PET-MAD-S 1.6 (machine-learned potential) gives MgHg2STe2 (P3m1) (remark: without LO-TO splitting) a top zone-centre optical mode of 265 cm^-1.

vdW-DF-C09 gives Ga6P4SbAs (C222) a mean atomic volume of 22.4 Å^3/atom.

SCAN predicts that ordered Ca$_5$N$_2$Se$_{0.5}$S$_{1.5}$ (P1, triclinic) has an electron effective mass of 0.37 m_e.

DFT (PBEsol) gives wurtzite InP (P6$_3$mc, hexagonal) (-2.4% biaxial strain in the (10-10) plane) a mean atomic volume of 24.7 Å^3/atom. As measured, unstrained InP (F-43m) has a volume of 25.27 Å³/atom (diffraction).

BEEF-vdW gives ordered Sn$_{0.75}$Si$_{0.75}$Ge$_{0.5}$C (Pmm2, orthorhombic) a formation enthalpy of 0.30 eV per atom.

LDA (VWN) predicts that ScTiCo$_2$ intermetallic (P4/mmm, tetragonal) has a near-Fermi-level density of states (DOS, window half-width ≈ 0.2 eV) of 0.983 states/eV per atom, a Fermi-surface average of v$_F$ of 2.647 10⁵ m/s and a largest atomic spin magnetic moment of 0.001 Bohr magnetons.

MACE-MPA-0 (machine-learned potential) gives TiTaFeRh intermetallic (F$\bar{4}$3m, cubic) (remark: without LO-TO splitting) a top zone-centre optical mode of 217 cm^-1.

DD-r2SCANH gives AlAgIBr$_3$ (P1, triclinic) a calculated energy band gap of 5.55 eV.

DFT (PBEsol) gives BaKI$_2$Br (Pmmm, orthorhombic) (at 1.5 GPa, started as Pmmm) a mean atomic volume of 44.9 Å^3/atom.

r2SCAN+D3(BJ) gives 3R-NbS$_2$ (at 4 GPa) a cell length a of 3.291 Å, a cell parameter along the c axis of 17.31 Å, a theoretical density of 4.820 g/cm^3, an average nearest-neighbor distance ⟨d$_{NN}$⟩ of 2.452 Å, a shortest center-to-vertex distance in the Nb coordination polyhedron of 2.450 Å and a longest Nb bond length in the first coordination shell of 2.457 Å. As measured, NbS2 (R3m) at ambient pressure has a = 3.34, c = 17.86 Å. As measured, NbS2 (rhombohedral, R3m) at ambient pressure has a density of 4.4 g/cm³ (298 K).

DFT (PBEsol) predicts that beryllium mercury telluride (BeHg$_4$Te$_5$) (I$\bar{4}$, tetragonal) has a mean atomic volume of 31.5 Å^3/atom.

vdW-DF-C09 gives ordered Mo$_{0.5}$W$_{0.5}$B$_2$ (R$\bar{3}$m, rhombohedral) (R-3m order with 0% unlike pairs) (remark: doubtful: it includes the strain energy of another functional's geometry) a formation enthalpy of -0.46 eV per atom.

PET-OMat-S (machine-learned potential) gives Fe$_5$PtPdNi$_3$ intermetallic (P4mm, tetragonal) a formation enthalpy of -0.07 eV per atom.

r2SCAN meta-GGA gives copper cadmium tin sulfide (Cu$_4$CdSnS$_6$) (P2/m, monoclinic) a near-Fermi-level density of states (DOS, window half-width ≈ 0.4 eV) of 0.410 states/eV per atom.

r2SCAN+rVV10 predicts that CoCu$_4$In intermetallic (F$\bar{4}$3m, cubic) (+1.6% biaxial strain in the (001) plane) (remark: doubtful: the cells may be in different spin or electronic states, so their differences needn't come from the stated change) has a net spin moment of 0.33 μB per atom.

r2SCAN meta-GGA predicts that TaSe2 (P21/c) has a theoretical density of 8.149 g/cm^3, an average nearest-neighbor distance ⟨d$_{NN}$⟩ of 2.498 Å, a cell length a of 6.957 Å, a unit-cell edge length b of 6.421 Å, a cell parameter along the c axis of 7.025 Å and a ∠(a, c) of the conventional cell of 118.3 °. Measurements on TaSe2 (α) find a density of 8.6 g/cm³.

HSE06 hybrid DFT predicts that CuCd2GaS4 (I-42m) (-0.5% uniaxial strain along [001]) has a mean ε$_{trans}$ of 0.200 %.

SevenNet-l3i5 (machine-learned potential) gives ScYCO (P6$_3$mc, hexagonal) a single-crystal elastic constant C44 of 51.30 GPa, a Hill-averaged Poisson ratio of 0.291, a polycrystalline longitudinal elastic wave velocity v$_l$ of 6.743 km/s, a polycrystalline transverse sound velocity of 3.662 km/s and a Θ$_D$ (elastic) of 489.7 K.

evGW0@r2SCAN gives Ca3HfZrO7 (I4mm) (on the lattice of Ca3HfTiO7) a calculated direct band gap of 5.776 eV.

r2SCAN+rVV10 predicts that tin hafnium molybdenum sulfide (SnHfMoS$_6$) (P3m1, trigonal) (at 4 GPa) has a volumetric change of -8.021 %.

BEEF-vdW predicts that Mg$_3$Sc$_2$Co$_2$ intermetallic (C2/m, monoclinic) (remark: doubtful: it includes the strain energy of another functional's geometry) has a formation enthalpy of -0.10 eV per atom.

DFT-LDA predicts that CoMn intermetallic (P4/mmm, tetragonal) (on the lattice of IrMn) has a calculated energy band gap of 0.00 eV.

DFT-LDA gives BaMgIn3 (I-4m2) a near-Fermi-level density of states (DOS, window half-width ≈ 0.2 eV) of 0.322 states/eV per atom.

HSE06 hybrid DFT predicts that HfSn3S7Se (R3m) (-2.4% biaxial strain in the (0001) plane, other dimensions held) has an average nearest-neighbor distance ⟨d$_{NN}$⟩ of 2.554 Å, a shortest center-to-vertex distance in the S coordination polyhedron of 2.536 Å and a longest S bond length in the first coordination shell of 2.559 Å.

DFT (PBEsol) predicts that LaYNi$_4$Ga$_2$ intermetallic (P$\bar{6}$m2, hexagonal) has a mean atomic volume of 16.7 Å^3/atom.

MACE-MPA-0 (machine-learned potential) gives Mn2Co2Ni5 (C2/m) a formation enthalpy of -0.03 eV per atom.

DFT (PBEsol) gives titanium chromium phosphide (TiCrP) (P$\bar{6}$2m, hexagonal) a mean atomic volume of 12.4 Å^3/atom. In the lab, it shows a volume of 12.96 Å³/atom (diffraction).

DFT (PBEsol) gives ordered InAs$_{0.2}$Sb$_{0.8}$ (R3m, rhombohedral) a formation enthalpy of -0.09 eV per atom.

DFT-LDA predicts that ordered Hf$_{0.5}$Zr$_{0.5}$B$_2$ (P6/mmm, hexagonal) has a calculated energy band gap of 0.00 eV.

r2SCAN+D3(BJ) predicts that C2H7N3O2 (P-1) has a cell length a of 4.256 Å, a unit-cell edge length b of 6.265 Å, a cell parameter along the c axis of 8.424 Å, a theoretical density of 1.630 g/cm^3, an average nearest-neighbor distance ⟨d$_{NN}$⟩ of 1.126 Å and a shortest center-to-vertex distance in the N coordination polyhedron of 1.029 Å. When it is measured, a = 4.345, b = 6.295, c = 8.543 Å (single crystal, 293 K, single-crystal X-ray diffraction, on the paper's own axes).

r2SCAN meta-GGA gives Ag$_2$Al intermetallic (Pmmn, orthorhombic) (-1% biaxial strain in the (001) plane) a mean atomic volume of 16.5 Å^3/atom.

PET-OMat-S+D3(BJ) (machine-learned potential) predicts that C$_2$F$_3$N (Cmc2$_1$, orthorhombic) (at 3 GPa) has a mean atomic volume of 12.1 Å^3/atom.